InLiS2 (Pm, No. 6) by r2SCAN => calculated E_gap 1.71 eV [experiment: InLiS2 (orthorhombic, Pna21): band gap 3.57 eV (direct)]
MnW (Pm-3m, No. 221) by PBE => site magnetic moment (max.) 0.88 μB, magnetic polarization J 0.00 T, absolute spin polarisation at the Fermi level 0.0 %, ferromagnetic stabilization energy relative to the lowest competing magnetic order -20 meV per magnetic atom
LaIrH6 (R-3m) by r2SCAN => V/N 9.7 Å³/atom
Heusler Ag2InTb by PBE => V/N 21.6 Å³/atom [experiment: volume 20.84 Å³/atom (diffraction)]
Ta2VW6As (P4/nmm) by r2SCAN => V/N 16.1 Å³/atom
FeAlTa2O8 (P2/m) by r²SCAN+U => V/N 10.7 Å³/atom
CsFFeSe (Ima2, No. 46) by r2SCAN => site magnetic moment (max.) 3.17 μB, magnetic polarization J 0.00 T, ferromagnetic stabilization energy relative to the lowest competing magnetic order -99 meV per magnetic atom
Ge7InZr4 (I-4m2, No. 119) by r2SCAN => calculated E_gap 0.00 eV
Bi2FeKO6 (R3, No. 146) by r2SCAN => net magnetization 0.00 Bohr magnetons per atom
TlMn2F5 (Cmmm) by r²SCAN+U => enthalpy of formation -2.69 eV/atom
As2BeMnSr (P4/nmm, No. 129) by r²SCAN+rVV10 => enthalpy of formation -0.82 eV/atom
O5Sr2W (C2/m, No. 12) by r2SCAN => calculated E_gap 3.06 eV [experiment: O5Sr2W (Pna21): band gap 4.0 eV (powder, UV-vis diffuse reflectance)]
MnAs2 (I212121) by r2SCAN => enthalpy of formation -0.15 eV/atom
Ca2OPbSr (Pmma, No. 51) by r2SCAN => enthalpy of formation -1.72 eV/atom
F6PbPt (R-3m, No. 166) by r²SCAN, under hydrostatic pressure => bulk modulus from hydrostatic compression 67 GPa
Be3Co2Si (I4/mmm, No. 139) by r2SCAN => enthalpy of formation -0.28 eV/atom